r2SCAN meta-GGA gives Cs2GeAs2 in No. 72 a total magnetic moment per atom of 0.00 μB per atom. r2SCAN meta-GGA gives Pd2NiCa2 in No. 71 a calculated density of 5.83 g cm⁻³, an energy above the convex hull of competing phases of 40 meV per atom, an E_coh of 3.90 eV/atom and a N(EF) of 0.37 per eV per atom. r2SCAN meta-GGA gives TiCrN2 in No. 141 a shear elastic modulus of 189 GPa and a tensile modulus of 462 GPa. r2SCAN+rVV10 predicts that Sn9PbO20 in No. 65 has a V/N of 12.2 Å3/atom. r2SCAN meta-GGA gives Ti2KO4 in No. 59 a calculated density of 3.37 g cm⁻³, an energy above the convex hull of competing phases of 3 meV per atom and an E_coh of 6.10 eV/atom. r2SCAN+rVV10 gives Re6Ta16BaAs4 in No. 123 a total magnetic moment per atom of 0.00 μB per atom. HSE06 with spin-orbit coupling where it matters, over all directions gives apatite-type Ba5As3O12F (carriers: electrons) an electron band mass of 0.45 m0. r2SCAN+U+rVV10 gives Cu(NO3)2 in Cmc21 a V/N of 12.6 Å3/atom. As measured, Cu(NO3)2 (Pmn21) has a volume of 12.92 Å³/atom (diffraction). DD-RSH-CAM with spin-orbit coupling predicts that Ga2MgTe4 in No. 82 has a theoretical electronic band gap of 2.26 eV. HSE06 hybrid DFT predicts that rock-salt RbI has a theoretical min. direct gap of 4.79 eV and a calculated density of 3.41 g cm⁻³. When it is measured, the band gap is 6.3 eV (rock salt, mostly low-temperature values) and the density is 3.55 g/cm³ (NaCl type). r2SCAN meta-GGA gives BaThPt4 in F-43m an E_f of -0.91 eV/atom. HSE06, as a correction to r2SCAN+rVV10 predicts that the (0001) surface plane of MnSO7Se in No. 147 has an IP (HSE06) of 10.69 eV and a HSE06 electron affinity of the most stable surface of 8.12 eV.